Formula, Symmetry, System, measured, Theory, Remark, Result
indium aluminum gallium antimonide In4AlGaSb6, No. 156, 1 + 1 superlattice, -, PBE, -, B0 39 GPa
MoSeTe, -, "ultrathin sheet, two layers, turned 180°, Se over Te", -, PBE+D3(BJ), doubtful, CBM depth below vacuum 3.4 eV
CdHg2Zn3Se3S3, No. 8, 2 + 2 superlattice, -, PBE0@PBE, -, calculated bandgap energy 1.7 eV
La2ScAlO6, P4/mmm, 2 + 2 superlattice, -, SevenNet-0 (machine-learned potential), -, cell volume per atom 12 A^3/atom
HgZnSiS4, No. 82, -, -, PET-OMAD-S (machine-learned potential), -, formation enthalpy -0.6 eV per atom
vanadium(IV) telluride, -, ultrathin sheet, -, PBE+D3(BJ), -, cell length a 3.515 Å; average nearest-neighbour interatomic distance 2.682 Å; distance between the outermost atomic planes 3.508 Å
Nb3Sb, Pm-3n, -, -, PBE, -, formation enthalpy -0.3 eV per atom
aluminum gallium antimonide AlGaSb2, No. 21, -, -, r2SCAN, -, formation enthalpy 0.1 eV per atom
VSnSe2S2, No. 156, 2 + 2 superlattice, -, LDA, -, DOS near EF (about ±0.4 eV) 0.526 states/eV per atom; spin polarisation of the electronic states near the Fermi level 51.97 %; highest spin moment of any atom 1.027 μB
SrNaHg2 intermetallic, No. 225, -, -, r2SCAN, -, formation enthalpy -0.4 eV per atom
TaSTe, -, "ultrathin sheet, two layers, turned 180°, S over Te", -, PBE+D3(BJ), -, cell length a 3.486 Å; average nearest-neighbour interatomic distance 2.577 Å; distance between the outermost atomic planes 10.26 Å; vertical separation of the two layer centers 6.886 Å
barium strontium cadmium arsenide BaSrCd4As4, No. 164, 1 + 1 superlattice, -, GLLB-SC, -, average electron effective mass 0.08 m_e
SrNaIn2 intermetallic, No. 225, -, -, PBE, -, cell volume per atom 31 A^3/atom
indium(II) sulfide, -, ultrathin sheet, -, HSE06@PBE, -, calculated bandgap energy 2.7 eV
In2AlGaP2As2, Pm, 1 + 1 superlattice, -, MACE-MPA-0 (machine-learned potential), -, cell volume per atom 25 A^3/atom
rock-salt chromium(III) nitride, No. 225, -, "ordered moment 2.4 μB (for Cr, in the orthorhombic phase below the Néel point, by neutron diffraction)", r2SCAN, not the ground state, DOS near EF (about ±0.4 eV) 0.294 states/eV per atom; spin polarisation of the electronic states near the Fermi level 67.65 %; highest spin moment of any atom 2.870 μB
Zr3CN, No. 160, -, -, r2SCAN, doubtful: it includes the strain energy of another functional's geometry, formation enthalpy -1.2 eV per atom
HfZrCoP, Pm, 1 + 1 superlattice, -, MACE-MPA-0 (machine-learned potential), -, cell volume per atom 16 A^3/atom
HfZrN, P-421m, 2 + 2 superlattice, -, PBEsol, -, cell volume per atom 15 A^3/atom
indium gallium oxide InGaO2, -, "ultrathin sheet, two layers, turned 180°, O over In", -, PBE+D3(BJ), doubtful, workfunction 7.0 eV
NiAgCu2 intermetallic, No. 139, -, -, PBEsol, -, DOS near EF (about ±0.4 eV) 0.551 states/eV per atom
VSSe, -, sheet, -, PET-OMat-S (machine-learned potential), doubtful: it includes the strain energy of another functional's geometry, formation enthalpy -0.8 eV per atom
MgZnSi2O6, Cm, 1 + 1 superlattice, -, PBE, -, cell volume per atom 10 A^3/atom
Ti2PI, No. 187, -, -, PBE, -, DOS near EF (about ±0.4 eV) 0.683 states/eV per atom; GH 51.48 GPa; Hill Young's modulus EH 127.4 GPa; elastic stiffness constant C11 136.8 GPa; elastic stiffness constant C12 59.91 GPa; elastic stiffness constant C13 41.46 GPa
palladium platinum nickel germanide PdPtNi2Ge4, No. 6, 1 + 1 superlattice, -, PET-OMat-S (machine-learned potential), -, θD from elastic constants 307.2 K
strontium tantalum tin oxide Sr2TaSnO6, No. 123, -, -, PBEsol, -, cell volume per atom 13 A^3/atom
gallium monotelluride, -, "ultrathin sheet, two layers, turned 180°, Te over a hollow", -, LDA (VWN), -, calculated minimum direct energy gap 1.099 eV
Pd2SiGe, No. 26, 1 + 1 superlattice, -, PET-OMAD-S (machine-learned potential), -, GH 52.87 GPa; Hill Young's modulus EH 141.6 GPa; highest phonon frequency at q = 0 for the cell used in the calculation 344.9 1/cm; ν (Hill average) 0.339; polycrystalline longitudinal elastic wave velocity vl 5.029 km s⁻¹; shear sound speed (polycrystalline) 2.482 km s⁻¹
cubic perovskite caesium tin iodide, -, -, -, BLYP, -, formation enthalpy -1.0 eV per atom
Hf2S2SeTe, No. 8, -, -, r2SCAN+D3(BJ), -, cell volume per atom 25 A^3/atom
CuPt-ordered GaAlAs2, R3m, -, -, SevenNet-l3i5 (machine-learned potential), -, cell volume per atom 24 A^3/atom
In3GaTe2S2, No. 156, -, -, LDA, doubtful: the gap is so narrow that the bands may be inverted, average electron effective mass 0.30 m_e